{"compound": "Rb4SSe", "space_group": "#166", "method": "r2SCAN meta-GGA", "cell volume per atom [A^3/atom]": 41.3}
{"compound": "As2In4NP", "space_group": "#160", "method": "DFT (PBEsol)", "cell volume per atom [A^3/atom]": 24.1}
{"compound": "Ca3Al4Sn2", "space_group": "P-62m", "method": "r2SCAN meta-GGA", "cell volume per atom [A^3/atom]": 23.8}
{"compound": "PSi", "space_group": "#12", "system": "under uniaxial strain of +1.5% in the [010] direction", "experiment": "unstrained PSi (Cmc21): volume 20.64 Å³/atom (293 K, diffraction)", "method": "PET-MAD-S 1.6+D3(BJ) (machine-learned potential)", "cell volume per atom [A^3/atom]": 20.2}
{"compound": "Y6Al2C", "space_group": "Fm-3m", "method": "DFT (PBEsol)", "cell volume per atom [A^3/atom]": 24.5}
{"compound": "AsRhSr", "space_group": "#194", "method": "DFT (PBEsol)", "cell volume per atom [A^3/atom]": 22.5}
{"compound": "L21 AlCu2Ti", "system": "-1% isotropic strain within the (110) plane", "experiment": "unstrained AlCu2Ti (Fm-3m): volume 13.66 Å³/atom (diffraction)", "method": "r2SCAN+D3(BJ)-ATM", "cell volume per atom [A^3/atom]": 13.0}
{"compound": "CuInMgTi", "space_group": "#99", "method": "DFT (PBEsol)", "cell volume per atom [A^3/atom]": 17.2}
{"compound": "GeK2MoN4", "space_group": "#82", "method": "r2SCAN meta-GGA", "cell volume per atom [A^3/atom]": 16.5}
{"compound": "Rh2RuZn", "space_group": "#123", "method": "SCAN", "cell volume per atom [A^3/atom]": 13.4}
{"compound": "AlCo", "space_group": "#191", "method": "r2SCAN meta-GGA", "cell volume per atom [A^3/atom]": 14.2}
{"compound": "hexagonal WSi2", "space_group": "P6222", "system": "+0.8% uniaxial strain along [11-20]", "experiment": "unstrained WSi2 (I4/mmm): volume 13.48 Å³/atom (diffraction)", "method": "PET-MAD-S 1.6 (machine-learned potential)", "cell volume per atom [A^3/atom]": 13.3}
{"compound": "Li2O3Sn", "space_group": "#15", "method": "SevenNet-0 (machine-learned potential)", "cell volume per atom [A^3/atom]": 12.3}
{"compound": "In5PtZr", "space_group": "#123", "method": "r2SCAN+SOC", "cell volume per atom [A^3/atom]": 22.2}
{"compound": "Ba2Sr3Pd", "space_group": "Immm", "system": "-1.6% biaxial strain in the (001) plane", "method": "DFT (PBEsol)", "cell volume per atom [A^3/atom]": 46.3}
{"compound": "BaBi2Te4", "space_group": "R-3m", "method": "r2SCAN+rVV10", "cell volume per atom [A^3/atom]": 37.1}